Calculated properties

Tl2HgSiSe4 (space group I-42m) / rev-vdW-DF2 / volume: 32.7 Å³ per atom
Sr2Cd4AlInSi2 (space group C2), at 0.5 GPa / HISS / volume: 23.6 Å³ per atom
intermetallic Ba5In (space group P4/mmm, tetragonal) / HSE12 / volume: 58.7 Å³ per atom
vulcanite CuTe (space group Pmmn) / HSE06+D3(BJ) / volume: 20.4 Å³ per atom [experiment: volume 21.37 Å³/atom (diffraction)]
CsK3H4 (cesium potassium hydride) (space group I4/mmm, tetragonal) / CHGNet 0.3.0 (machine-learned potential) / volume: 24.7 Å³ per atom
K2Pt3Se4 (potassium platinum selenide) (space group Fmmm, orthorhombic) / WC / volume: 25.8 Å³ per atom
Cs2Al2As2S (space group C2/m), at 6 GPa / B3LYP / volume: 26.6 Å³ per atom
AsCl2Br (space group P1, triclinic) / r²SCAN+D3(BJ) / volume: 31.7 Å³ per atom